DFT results

hybrid DFT (HSE06) gives Sr2(CN2)I2 (C2/m) a calculated band gap of 5.00 eV. r2SCAN+rVV10 gives SrCoB (P4/nmm) a calculated band gap of 0.00 eV. hybrid DFT (HSE06) predicts that KCe2Cl4F3 (Cmmm) has a calculated band gap of 4.71 eV. DFT (r2SCAN) gives ScMgPdSn (F-43m) a calculated band gap of 0.00 eV. hybrid DFT (HSE06) gives RbSnVBr6 (P312) a calculated band gap of 1.05 eV. DFT (r2SCAN) predicts that CrNiRu3 (P21/m) has a calculated band gap of 0.00 eV. hybrid DFT (HSE06) gives C5H5Cl2CuNO (P21/c) a calculated band gap of 3.16 eV. r2SCAN+rVV10 gives RhS2O6F2 (P-1) a calculated band gap of 1.57 eV. r2SCAN+rVV10 predicts that C10H10O7 (P-1) has a calculated band gap of 3.72 eV. DFT (r2SCAN) predicts that Ag3F2 (I4/mmm) has a calculated band gap of 0.00 eV. DFT (r2SCAN) predicts that YMn2Si3 (Cmcm) has a calculated band gap of 0.00 eV. hybrid DFT (HSE06) gives C12H16CoN2O8 (Imm2) a calculated band gap of 3.49 eV. hybrid DFT (HSE06) predicts that ScGaBr4 (C2/m) has a calculated band gap of 2.00 eV. DFT (r2SCAN) predicts that Sr2SiN2 (Cmce) has a calculated band gap of 0.00 eV. hybrid DFT (HSE06) gives PdSeF6 (R-3) a calculated band gap of 2.94 eV. DFT (r2SCAN) gives CePd2Si2 (I4/mmm) a calculated band gap of 0.00 eV. Experiment gives it a band gap of 0 eV (a metal, no gap). hybrid DFT (HSE06) predicts that Ca12Bi4PN3 (Im-3m) has a calculated band gap of 0.92 eV. hybrid DFT (HSE06) predicts that Ce3Al4Si6 (P-3m1) has a calculated band gap of 0.00 eV. hybrid DFT (HSE06) predicts that LiCuPuSe3 (Cmcm) has a calculated band gap of 0.66 eV. hybrid DFT (HSE06) predicts that molybdenite (moly disulfide) (P63/mmc) has a calculated band gap of 1.47 eV. hybrid DFT (HSE06) gives stibnite (diantimony trisulfide) a calculated band gap of 1.82 eV. As measured, Sb2S3 (Pnma) has a band gap of 1.7 eV (orthorhombic stibnite, single crystal, optical absorption). hybrid DFT (HSE06) gives CsNa2I3 (Immm) a calculated band gap of 4.60 eV. hybrid DFT (HSE06) gives Na2SrUBr8 (P2/m) a calculated band gap of 2.89 eV. hybrid DFT (HSE06) predicts that K2ScCrSe4 (P2/m) has a calculated band gap of 1.77 eV. hybrid DFT (HSE06) predicts that La2RuOsP2O2 (P-4m2) has a calculated band gap of 0.00 eV. hybrid DFT (HSE06) gives CsRbSnI4 (I4mm) a calculated band gap of 1.17 eV. hybrid DFT (HSE06) gives Fe2Pd2Pt5 (C2/m) a calculated band gap of 0.00 eV. hybrid DFT (HSE06) predicts that CrO(AsO4) (P21/c) has a calculated band gap of 3.06 eV. r2SCAN+U gives Tl2V5O13 (I4mm) a calculated band gap of 1.43 eV. hybrid DFT (HSE06) predicts that Dy2MoO6 (C2/c) (remark: 4f levels left out) has a calculated band gap of 3.35 eV. hybrid DFT (HSE06) gives K4MnF6 (R-3c) a calculated band gap of 4.94 eV. hybrid DFT (HSE06) predicts that Ti2PdGe2 (P4/mbm) has a calculated band gap of 0.00 eV.